Simulation summary

Calculations on BaSrZrSnO6 (F-43m) (-2% biaxial strain in the (001) plane) with PET-MAD-S 1.6 (machine-learned potential) yield a volume of 14 Å³/atom.

With DFT (PBEsol), we obtain for SnSi7 (Cm) a volume of 22 Å³/atom.

With DFT-LDA, we obtain for AlIn3As4 (P-43m) a volume of 26 Å³/atom.

Calculations on H2SO3 (P1) with vdW-DF-cx yield a volume of 11 Å³/atom.

As measured, CsAgO (I4/mmm) has a volume of 26.96 Å³/atom (diffraction). Calculations on CsAgO (I4/mmm) (started as I4/m) with DFT (PBE) yield a volume of 28 Å³/atom.

With DFT (PBE), we obtain for ZrHf2Si2Ge (Cmmm) (at 15 GPa) a volume of 16 Å³/atom.

Calculations on WMo6C7 (P-6m2) (at 6 GPa) with rev-vdW-DF2 yield a volume of 10 Å³/atom.

With DFT (PBEsol), we obtain for FePdSi4 (R-3m) (-0.75% biaxial strain in the (0001) plane) a volume of 14 Å³/atom.

Calculations on MgZnO2 (Cmmm) (started as Cmmm (form 1)) with rigid-ion Morse (force field) yield a volume of 12 Å³/atom.

Measurements on unstrained AgPt3 (Pm-3m) find a volume of 14.83 Å³/atom (diffraction). Calculations on L12 AgPt3 (-3% uniaxial strain along [001]) with DFT (PBEsol) yield a volume of 15 Å³/atom.

Measurements on SiC (27-layer polytype, R3m) find a volume of 10.34 Å³/atom (diffraction). With DFT (PBEsol), we obtain for SiC (P-6m2) a volume of 9 Å³/atom.

When WO3 (P21/c) is measured, the volume is 13.22 Å³/atom (diffraction). With DFT (PBEsol), we obtain for WO3 (Pm-3m) a volume of 14 Å³/atom.

Calculations on IrCuAl (Fmmm) with DFT (PBEsol) yield a volume of 14 Å³/atom.

Calculations on Pd6GeBi (R-3m) (+1.5% biaxial strain in the (0001) plane) with DFT (PBE) yield a volume of 17 Å³/atom.

With RPBE, we obtain for CsCl-type FeSi a volume of 11 Å³/atom.

Calculations on ScGaO3 (R-3) (R-3 order with 25% unlike pairs) with MACE-MPA-0 (machine-learned potential) yield a volume of 11 Å³/atom.

With DFT (PBE), we obtain for Mn3Ir20B6 (Fm-3m) a volume of 13 Å³/atom.

With DFT (PBEsol), we obtain for Ni6In2BiSb (Pmm2) a volume of 16 Å³/atom.

With DFT (PBEsol), we obtain for CdZnGe4O10 (Amm2) (-2.4% biaxial strain in the (001) plane) a volume of 11 Å³/atom.

Calculations on WMo3S4Se4 (Pm) (+2% biaxial strain in the (001) plane) with rev-vdW-DF2 yield a volume of 20 Å³/atom.

With SCAN, we obtain for PdNi3GeSi3 (Pm) (+2% biaxial strain in the (100) plane) a volume of 13 Å³/atom.

With MACE-MPA-0 (machine-learned potential), we obtain for Ge2STe (Cm) a volume of 25 Å³/atom.

Calculations on InScAlN3 (P3m1) with DFT (PBEsol) yield a volume of 13 Å³/atom.

With DFT-LDA, we obtain for NaTaSO2 (P4/mmm) (-2% biaxial strain in the (110) plane) a volume of 15 Å³/atom.